Compound, Symmetry, Case, measured, Method, Remark, Result
NiRu, R3̄m, -, -, PBEsol, -, average DOS within approximately ±0.2 eV of the Fermi level 1.343 states/eV per atom; average v_F 3.582 10⁵ m/s
CsCl-type rubidium bromide, -, -, "RbBr (rocksalt, Fm-3m): band gap = 7.4 eV", PBE0, -, computed min. direct gap 6.169 eV
Mo₃WSeTe₇, -, 2D slab, -, RPBE, -, average DOS within approximately ±0.2 eV of the Fermi level 0.286 states/eV per atom
ordered Si₀.₅Ge₀.₃₇₅Sn₀.₁₂₅, Pm, (100) in-plane biaxial strain of +1.5%, -, GFN1-xTB (tight binding), -, volume per atom 24.2 A^3/atom
antimony sulfobromide, Pnma, (100) in-plane biaxial strain of +2.4%, unstrained SbSBr (Pnma): volume = 26.18 Å³/atom (diffraction), PET-MAD-S 1.6+D3(BJ) (machine-learned potential), -, volume per atom 27.6 A^3/atom
SnCdS₃, R3m, under uniaxial strain of -3% in the [11̄00] direction, -, LDA, -, average DOS within approximately ±0.2 eV of the Fermi level 0.271 states/eV per atom; total energy per atom referenced to zero strain 4.374 meV per atom; uniaxial stress (tension positive) -2.179 GPa
ordered MoS₀.₅Se₁.₅, P3m1, (0001) in-plane biaxial strain of +2%, -, GFN1-xTB (tight binding), doubtful: it relaxed to a cell whose proportions differ from the given one's by over 8%, volume per atom 20.3 A^3/atom
Eu4Ag3InAs4, P-6m2, -, -, MACE-MPA-0 (machine-learned potential), -, lowest zone-center optical phonon frequency (negative if imaginary) -27.15 1/cm
ordered ZnSe₀.₇₅Te₀.₂₅, Cm, under uniaxial strain of +3% in the [010] direction, -, LDA, -, computed band gap 0.86 eV
vanadyl molybdate, P4/n, sheared by +3.6% between the [001] and [110] axes, -, rSCAN, -, total magnetic moment per atom 0.14 μB/atom
gallium selenide, -, 2D slab, -, PBE, -, computed band gap 1.80 eV
zincblende boron phosphide, -, "+2.4% biaxial strain in (110), no Poisson relaxation", "BP (F-43m): smallest direct gap = 4.25 eV (film, photo- and electroreflectance)", GW (G0W0@PBE), -, computed min. direct gap 3.874 eV
InPd₅As, P4/mmm, (001) in-plane biaxial strain of +2%, -, WC, -, average DOS within approximately ±0.2 eV of the Fermi level 0.208 states/eV per atom
Au4N3Cl3, C2, -, -, PET-MAD-S 1.6 (machine-learned potential), -, volume per atom 18.0 A^3/atom
NbTaTiC₃, P3m1, -, -, TPSS, -, average DOS within approximately ±0.4 eV of the Fermi level 0.320 states/eV per atom
Pt₃CoFe₃, Cm, -, -, LDA, -, total magnetic moment per atom 1.54 μB/atom